formula  space group  system  experiment  theory  result
yttrium scandium aluminum nitride YSc2AlN4  R-3m, #166  -  -  DFT-HSE06  a 3.180 Å; length of lattice vector c 31.00 Å; density ρ 4.806 g/cm³; mean NN distance 2.222 Å; shortest center-to-vertex distance in the Al coordination polyhedron 2.151 Å; first-shell Al bond distance (max.) 2.151 Å
strontium silver arsenide SrAgAs  P-6m2, #187  -  -  DFT-r2SCAN  a 4.492 Å; length of lattice vector c 4.351 Å; density ρ 5.907 g/cm³; mean NN distance 2.857 Å; mean Ag–neighbor distance (3 nearest neighbors) 2.593 Å
bismuth oxysulfide  Pnnm, #58  -0.5% uniaxial strain along [001]  Bi2O2S (Pnnm): a = 3.874 Å (X-ray diffraction, on the paper's own axes)  DFT-HSE06  a 3.920 Å; unit-cell parameter b 11.94 Å; length of lattice vector c 3.816 Å; density ρ 8.966 g/cm³; mean NN distance 2.352 Å; shortest center-to-vertex distance in the S coordination polyhedron 2.982 Å
BaMg2SeS2  Immm, #71  -3% uniaxial strain along [001]  -  DFT-r2SCAN  a 4.168 Å; unit-cell parameter b 5.318 Å; length of lattice vector c 12.90 Å; density ρ 3.820 g/cm³; mean NN distance 2.626 Å; shortest center-to-vertex distance in the S coordination polyhedron 2.475 Å
Sc8Si5C  I-4, #82  -  -  DFT-r2SCAN  a 7.954 Å; length of lattice vector c 8.253 Å; density ρ 3.257 g/cm³; mean NN distance 2.548 Å
Ag2CdGeSe2Te2  C2  +0.5% uniaxial strain along [010]  -  DFT-r2SCAN  a 13.74 Å; unit-cell parameter b 6.163 Å; length of lattice vector c 6.094 Å; density ρ 5.788 g/cm³; mean NN distance 2.549 Å; shortest center-to-vertex distance in the Te coordination polyhedron 2.617 Å
CdGe2I6  C2/m, #12  -  -  r2SCAN+rVV10  a 18.45 Å; unit-cell parameter b 4.232 Å; length of lattice vector c 8.480 Å; density ρ 5.259 g/cm³; mean NN distance 2.989 Å; cell angle beta (conventional cell) 103.5 °
In4NAs3  Pmm2, #25  -  -  DFT-r2SCAN  a 4.113 Å; unit-cell parameter b 8.328 Å; length of lattice vector c 5.754 Å; density ρ 5.881 g/cm³; mean NN distance 2.411 Å; mean As–neighbor distance (4 nearest neighbors) 2.623 Å